Computed values

Q: What does DFT (PBEsol) give for Cs2PdZnBr6 (I4/mmm)?
A: The mean atomic volume is 31 Å³/atom.

Q: What does DFT (PBEsol) give for BaPdS2 (Cmcm) (-1% biaxial strain in the (001) plane)?
A: The mean atomic volume is 24 Å³/atom.

Q: What does DFT (PBEsol) give for DyPtSb (I$\bar{4}$m2)?
A: The mean atomic volume is 23 Å³/atom.

Task: estimate the HSE06+D3(BJ) result for C$_{8}$H$_{6}$F$_{3}$NO (P$\bar{1}$) (at 1.5 GPa).
Answer: mean atomic volume 9 Å³/atom
Experiment gives C8H6F3NO (P-1) at ambient pressure a volume of 10.30 Å³/atom (150 K, diffraction).

Q: What does BEEF-vdW give for In$_{2}$S$_{2}$ScSi (C2/c) (at 1 GPa)?
A: The mean atomic volume is 23 Å³/atom.

Q: What does SevenNet-0 (machine-learned potential) give for CrRbSe$_{2}$ (C2/c)?
A: The mean atomic volume is 33 Å³/atom.

Task: estimate the DFT (PBEsol) result for PbS$_{5}$Sn$_{4}$ (R$\bar{3}$m) (+1.2% uniaxial strain along [0001]).
Answer: mean atomic volume 24 Å³/atom

Task: estimate the DFT (PBEsol) result for As$_{3}$Cd$_{2}$PSi$_{2}$ (P1).
Answer: mean atomic volume 23 Å³/atom

Q: What does CHGNet 0.3.0 (machine-learned potential) give for NiIn2AlO6 (R3)?
A: The mean atomic volume is 11 Å³/atom.

Task: estimate the rVV10 result for HfSe$_{10}$Zr (Amm2) (-1.2% biaxial strain in the (001) plane).
Answer: mean atomic volume 26 Å³/atom

Q: What does HSE06+D3(BJ) give for TeZn (R$\bar{3}$m)?
A: The mean atomic volume is 26 Å³/atom.
In the lab, TeZn (F-43m) shows a volume of 28.22 Å³/atom (diffraction).

Task: estimate the PET-OMat-S (machine-learned potential) result for CoPd$_{5}$Pt$_{6}$ (Cmmm).
Answer: mean atomic volume 15 Å³/atom